First-principles data

| Compound | Space group | System | expt. | Functional | Remark | Result |
|---|---|---|---|---|---|---|
| HfSnTe4 | I-4 | - | - | DFT (r2SCAN) | - | electron effective mass 0.51 m_e |
| TiReS3Se | P3m1 | - | - | r²SCAN+D3(BJ)+SOC | - | magnetic moment 0.12 μB/atom |
| AgCu | Amm2 | - | - | DFT (r2SCAN) | - | formation energy 0.37 eV/atom |
| hexagonal FeGe | P6/mmm | - | ordered moment 1.7 μB (hexagonal, for Fe, neutron diffraction) | TM | - | density of states within about 0.2 eV of the Fermi level 0.666 states/eV per atom; spin polarisation near the Fermi level -41.06 %; largest spin moment on one atom 1.467 μB |
| P2Se | P2_1/m | - | - | DFT (LDA) | doubtful: it includes the strain energy of another functional's geometry | formation energy -0.02 eV/atom |
| Li4SrAs2 | R-3m | - | - | DFT (LDA) | - | electron effective mass 0.37 m_e |
| Ag2SiS3 | C2/c | - | - | DFT (r2SCAN) | - | volume 21.4 Å³/atom |
| GeHfO4 | Cmmm | - | GeHfO4 (I41/a): bulk modulus 242 GPa (high-pressure angle-dispersive powder X-ray diffraction) | DFT-PBEsol | - | bulk modulus 226 GPa |
| Pb4SSeTe2 | R-3m | - | - | DFT-PBEsol | - | lowest optical phonon at the zone centre (negative if imaginary) 37.18 cm⁻¹ |
| trigonal BaSi2 | P-3m1 | +1.8% shear strain between [0001] and [1-100] | unstrained BaSi2 (Pnma): band gap 1.24 eV (diffuse reflectance) | DFT (r2SCAN) | - | calculated band gap 0.00 eV |
| Ga3Al3P4As2 | P3m1 | - | - | rMS-RPBEl | - | volume 21.6 Å³/atom |
| aluminium phosphate (AlPO4) | I-4 | - | AlPO4 (berlinite, P3121): bulk modulus 29.3 GPa (298 K, adiabatic, constant electric field) | DFT (r2SCAN) | - | bulk modulus 24 GPa |
| Ca4YScTe6 | C2/m | - | - | DFT-PBEsol | - | volume 29.0 Å³/atom |
| AgZn2Al | I-4m2 | - | - | hybrid DFT (HSE06) | without LO-TO splitting | highest zone-center phonon 219 cm-1 |
| tungsten telluride (WTe2) | P-6m2 | - | - | CAM-B3LYP | - | calculated smallest direct gap 3.615 eV |
| rock salt indium(III) nitride | - | -2.4% equibiaxial strain in (110), other strain components zero | - | SOGGA | - | lowest optical phonon at the zone centre (negative if imaginary) 315.1 cm⁻¹ |
| ordered Si0.5Ge0.3Sn0.2 | R3m | - | - | GFN1-xTB (tight binding) | without LO-TO splitting | highest zone-center phonon 404 cm-1 |
| lanthanum lutetium oxide (LaLuO3) | R-3 | - | - | optPBE-vdW | - | volume 15.9 Å³/atom |
| ordered Ga0.2Al0.8As | I-4m2 | - | - | GFN1-xTB (tight binding) | without LO-TO splitting | highest zone-center phonon 369 cm-1 |
| Sb2CrO2Se3 | I4/mmm | - | - | hybrid DFT (HSE06) | - | volume 17.7 Å³/atom |
| LaInAl2N4 | I-4 | - | - | DFT-PBEsol | - | elastic constant C33 113.2 GPa; elastic constant C44 83.39 GPa; Poisson's ratio (Hill average) 0.355; longitudinal speed of sound in a polycrystal 5.619 km/s; transverse speed of sound in a polycrystal 2.663 km/s; elastic Debye temperature 373.0 K |
| Ta2SiC | P6_3/mmc | - | - | SevenNet-0 (machine-learned potential) | - | volume 14.1 Å³/atom |
| Ga2AsTe | R-3m | - | - | DFT-PBEsol | without LO-TO splitting | highest zone-center phonon 174 cm-1 |
| NiAu2In4 | R-3m | at the lattice parameters of PdAu2In4 | - | DFT-PBEsol | without LO-TO splitting | highest zone-center phonon 208 cm-1 |
| VRh | Cmmm | - | - | DFT-PBEsol | - | resistivity at 300 K 22.5 μΩ cm |
| Ni5InTe | P4/mmm | - | - | DFT (r2SCAN) | - | density of states within about 0.2 eV of the Fermi level 0.574 states/eV per atom |
| FeB-type hafnium monosilicide | - | - | - | DFT-PBEsol | - | elastic Debye temperature 405.8 K |
| CaClI | C2/m | -1.5% uniaxial deformation along [001] | - | SevenNet-l3i5+D3(BJ) (machine-learned potential) | - | volume 33.4 Å³/atom |
| TiRhCuAl | F-43m | - | - | hybrid DFT (HSE06) | - | calculated band gap 0.00 eV |
| Hf2ZrS6 | Cm | +2% uniaxial strain along [100] | - | DFT (r2SCAN) | - | lattice constant a 19.12 Å; lattice constant b 3.674 Å; lattice constant c 5.848 Å; density 5.178 g/cm³; mean distance to the nearest neighbour 2.527 Å; shortest distance from S to its first shell of neighbours 2.512 Å |
| Sc2PdAg | Immm | - | - | HISS | - | calculated band gap 0.00 eV |
| HfCuSn | P6_3mc | -1% uniaxial deformation along [1-100] | - | DFT (r2SCAN) | - | density of states within about 0.2 eV of the Fermi level 0.360 states/eV per atom; energy relative to the unstrained cell 0.958 meV/atom; uniaxial stress, positive in tension -1.680 GPa |